DFT results

NdO2Rb (space group R-3m) by SevenNet-l3i5 (machine-learned potential) -> volume 19 Å³/atom [expt.: volume = 18.70 Å³/atom (diffraction)]
Cd3Fe2Y4 (space group P2/m) by DFT (r2SCAN) -> magnetic moment 0.4 μB/atom
Al5As2BNP3 (space group Pm), +2% biaxial strain in the (100) plane, other dimensions held by CAM-B3LYP -> theoretical smallest direct gap 3.616 eV
Ag2Au4Cd3 (space group C2/m) by DFT-PBEsol -> formation energy -0.1 eV/atom
BIn3N2P2 (space group P3m1) by AM05 -> theoretical band gap 0.0 eV
As4Ir4SeTe3 (space group R3) by DFT (r2SCAN) -> volume 19 Å³/atom
KLiNb2O6 (space group Amm2) by SevenNet-l3i5 (machine-learned potential) (remark: without LO-TO splitting) -> highest zone-center phonon 822 cm-1
VTe (space group Cmcm), +2.4% uniaxial strain along [100], other dimensions held by DFT-PBEsol -> magnetic moment 0.0 μB/atom
FeLaO6Ru2 (space group R3), +2.4% biaxial strain in the (0001) plane by DFT (r2SCAN) -> strain normal to the (0001) plane -3.575 %
AlTi5 (space group Cmmm), +0.8% biaxial strain in the (001) plane by DFT (r2SCAN) -> energy relative to the unstrained cell 0.657 meV/atom, mean in-plane stress, positive in tension 1.132 GPa
CaCoGe2Ni (space group I-4m2) by DFT (LDA) (remark: doubtful) -> volume 15 Å³/atom
Cu2Ni5V (space group I4/mmm), -1.2% biaxial strain in the (001) plane by DFT (r2SCAN) -> theoretical band gap 0.0 eV
Cs3FO4 (space group I4/mmm) by DFT (r2SCAN) -> volume 24 Å³/atom
AsFeNi5 (space group P4/mmm), at 5 GPa by DFT-PBEsol -> theoretical band gap 0.0 eV
AlCa2Ir2 (space group Immm), +1.5% uniaxial strain along [001] by SCAN+rVV10 -> density of states within about 0.2 eV of the Fermi level 0.464 states/eV per atom
NaO4SbTl2 (space group I-4) by DFT-PBEsol -> lowest optical phonon at the zone centre (negative if imaginary) -54.38 cm⁻¹, mean electronic relative permittivity 4.945, long-wavelength refractive index (mean over directions) 2.224
CoRh2Se4 (space group C2/m) by MGGAC -> theoretical band gap 0.2 eV
CFN (space group P4/nmm) by r2SCAN+rVV10 -> theoretical band gap 6.0 eV
In2Ga3P5 (space group Imm2) by hybrid DFT (HSE06) -> electron effective mass 0.11 m_e
Al2OSc6 (space group Fm-3m) by vdW-DF2 -> bulk modulus 76 GPa
AgBi3O6 (space group P2/m) by optB88-vdW+U -> hole mass (harmonic mean over directions) 2.635 m_e
LiN3 (space group R-3m) by GW (G0W0 from HSE06) -> theoretical band gap 7.4 eV
D019 InTi3, +1% uniaxial strain along [1-100] by SevenNet-l3i5 (machine-learned potential) -> volume 18 Å³/atom
ZrTiSe2S2 (space group P2/m) by DFT (LDA) -> density of states within about 0.2 eV of the Fermi level 0.112 states/eV per atom
B2CaF8 (space group P-3m1), -0.8% biaxial strain in the (0001) plane by HSE06+BSE -> binding energy of the lowest direct exciton 1.948 eV, energy of the lowest bright exciton 8.684 eV, refractive index at 589 nm with excitons 1.411 [expt.: unstrained B2CaF8 (Pbca): refractive index = 1.36 (single crystal, at 589 nm, middle principal value)]
selenium dioxide (space group Pmc21), -2% biaxial strain in the (010) plane by HSE06+D3 -> onset of strong absorption (10 per μm) 5.682 eV, reflectance at 589 nm 10.05 %, refractive index at 589 nm 1.928, extinction coefficient at 589 nm 0.000, refractive index at 193 nm 2.522, extinction coefficient at 193 nm 0.912 [expt.: unstrained SeO2 (P42/mbc): refractive index = 1.76 (at 589 nm)]
IrSnZr (space group P-62m) by r2SCAN+SOC -> density of states within about 0.2 eV of the Fermi level 0.194 states/eV per atom
B3GaN2P2, ultrathin sheet by hybrid DFT (HSE06) -> theoretical smallest direct gap 3.139 eV, mean in-plane Young's modulus of the sheet 199.6 N/m
S2Sb2Te (space group I4/mmm) by AM05 -> density of states within about 0.2 eV of the Fermi level 0.332 states/eV per atom
MoCo3 (space group R-3m) by MACE-MPA-0 (machine-learned potential) -> volume 12 Å³/atom [expt.: MoCo3 (P63/mmc): volume = 11.69 Å³/atom (diffraction)]
KMgBiI6 (space group P312), +1.5% biaxial strain in the (0001) plane, other dimensions held by TASK -> theoretical band gap 3.9 eV
CCrMnSc2Si2 (space group Cm), Cm order with 33% unlike pairs by DFT-PBEsol -> density of states within about 0.4 eV of the Fermi level 0.565 states/eV per atom, spin polarisation near the Fermi level 9.84 %, largest spin moment on one atom 0.660 μB, energy relative to the Cm order with 100% unlike pairs 0.441 meV/atom